According to DFT-HSE06, rhombohedral AlMgO$_4$Sc (R3m) has a computed bandgap of 5.9 eV. At the DFT-PBE level, rhombohedral AsBrCrCu(11$\bar{2}$0) surface (R3m) (5.6 Å thin film) shows a computed bandgap of 0.3 eV. At the HSE06@PBE level, orthorhombic Al$_2$AsGaSb$_2$(100) surface (Imm2) (6.4 Å thin film) shows a computed bandgap of 0.8 eV. At the DFT-PBEsol level, orthorhombic tantalum pentoxide(010) surface (Cmmm) (13.0 Å thin film) shows a computed bandgap of 0.9 eV. When bulk Ta2O5 (Amm2) is measured, the band gap is 4.0 eV (powder, diffuse reflectance). According to DFT-PBE, the (10-10) surface of Pb3SeTe2 (P-3m1) (15.8 Å film) has a computed bandgap of 0.6 eV. According to PBE0@PBE, zinc-blende silicon carbide(110) surface (4.6 Å film with H-terminated surfaces) has a computed bandgap of 4.4 eV. In the lab, bulk SiC (cubic 3C zincblende, F-43m) shows a band gap of 2.4 eV. According to HSE03, the (110) surface of chalcopyrite ZnSiAs2 (I-42d) (4.0 Å film) has a computed bandgap of 1.6 eV. In experiments on bulk ZnSiAs2 (I-42d), the band gap is 1.75 eV. According to vdW-DF-C09, a two-dimensional crystal of AsBi$_2$Sb$_3$Se$_4$Te$_5$ has a computed bandgap of 0.6 eV. At the DFT-PBE level, trigonal CaO$_2$TeTi (P3m1) shows a computed bandgap of 0.0 eV. At the HSE06@PBE level, monoclinic lithium hafnate (C2/c) shows a computed bandgap of 6.3 eV. At the HSE06@PBE level, the (010) surface of GeSiO4 (Cc) (13.3 Å film) shows a computed bandgap of 4.5 eV. According to AM05, wurtzite cadmium telluride(10$\bar{1}$0) surface (16.2 Å thin film) has a computed bandgap of 1.2 eV. When CdTe (P63mc) is measured, the band gap is 1.47 eV (film, UV-Vis absorption).